Within HSE06+D3, tungsten sulfoselenide in P-3m1 is found to have a calculated band gap Eg of 1.12 eV. As measured, WSeS (P3m1) has an optical gap of 1.84 eV (film, 1 layer, photoluminescence band centre).

Within HSE06, cubic magnesium germanide is found to have a calculated band gap Eg of 0.51 eV. When Mg2Ge (Fm-3m) is measured, the band gap is 0.54 eV (antifluorite, 298 K, indirect).